{"compound": "HfO₆Sb₂", "space_group": "P3, No. 143", "method": "r²SCAN+rVV10", "m_e* [m_0]": 0.68}
{"compound": "CGaNbSc", "space_group": "P6₃mc, No. 186", "method": "PET-OMAD, quasi-harmonic to first order (on a structure that the potential relaxed and DFT didn't)", "orientationally averaged coefficient of linear thermal expansion α at 300 K from a machine-learned interatomic potential [×10⁻⁶ K⁻¹]": 8.6, "linear thermal expansivity α averaged over 300–1000 K with a machine-learned force field [×10⁻⁶ K⁻¹]": 9.6, "Grüneisen γ (300 K, ML potential)": 1.37, "α_a(300 K) from a machine-learned interatomic potential [×10⁻⁶ K⁻¹]": 12.1, "coefficient of thermal expansion in the b direction at 300 K calculated with a machine learning interatomic potential [×10⁻⁶ K⁻¹]": 12.1, "linear thermal expansion coefficient α_c at 300 K calculated with a machine learning interatomic potential [×10⁻⁶ K⁻¹]": 1.7}
{"compound": "ScO(OH)", "space_group": "Cmc21", "method": "r²SCAN+D4, at 0 K, by one route", "P_sp [μC/cm2]": 23.0}
{"compound": "NaNbSi₂O₇·3H₂O", "space_group": "P1, No. 1", "method": "r2SCAN", "atomic volume [Å3/atom]": 10}
{"compound": "I₆LuNa₃", "space_group": "C2, No. 5", "method": "r²SCAN+rVV10", "heat of formation [eV atom⁻¹]": -1.5}
{"compound": "Rb₁₄S", "space_group": "R3̄, No. 148", "method": "r2SCAN", "atomic volume [Å3/atom]": 87}
{"compound": "AuCsSe", "space_group": "Cmcm, No. 63", "method": "r2SCAN", "high-frequency dielectric constant": 4.28, "frequency of the lowest Γ-point optical mode [cm⁻¹]": 13, "ω_max(Γ) with LO–TO splitting [cm⁻¹]": 235, "average frequency ω_avg of the polar lattice vibrations [cm⁻¹]": 47}
{"compound": "α-bismuth triborate", "lab value": "volume 11.13 Å³/atom (diffraction)", "method": "r²SCAN+D3", "atomic volume [Å3/atom]": 11}
{"compound": "sodium tungstate (Na₂WO₄)", "space_group": "C2/c, No. 15", "method": "r²SCAN+rVV10", "density [g cm⁻³]": 5.36, "E_coh per atom [eV atom⁻¹]": 5.44}
{"compound": "Br₆SZn₄", "space_group": "F4̄3m, No. 216", "method": "r²SCAN+rVV10", "heat of formation [eV atom⁻¹]": -1.0}
{"compound": "BiSiTe₃", "space_group": "R3̄, No. 148", "method": "r²SCAN+D4", "atomic volume [Å3/atom]": 34}
{"compound": "anyuiite (AuPb₂)", "lab value": "superconducting temperature 3.15 K", "method": "isotropic Eliashberg theory in PBEsol", "isotropic Eliashberg T_c [K]": 1.0}
{"compound": "In₃LiMg₂", "space_group": "Pmma, No. 51", "system": "wavelength: 250, thickness: 10", "method": "PBEsol, for the best-conducting or the mean polarisation", "lowest plasmon energy for the electric field along the most conductive direction or averaged over directions [eV]": 11.24}
{"compound": "TiW2B4", "space_group": "Immm", "method": "PBEsol", "heat of formation [eV atom⁻¹]": -0.7}
{"compound": "rhodium ditelluride (RhTe₂)", "space_group": "Pnma, No. 62", "method": "r2SCAN", "line resistivity at 8 nm linewidth and 300 K (square cross-section, r2SCAN) [μΩ cm]": 55.6}
{"compound": "PPd₅Y", "space_group": "P4/mmm, No. 123", "method": "PBEsol", "heat of formation [eV atom⁻¹]": -0.8}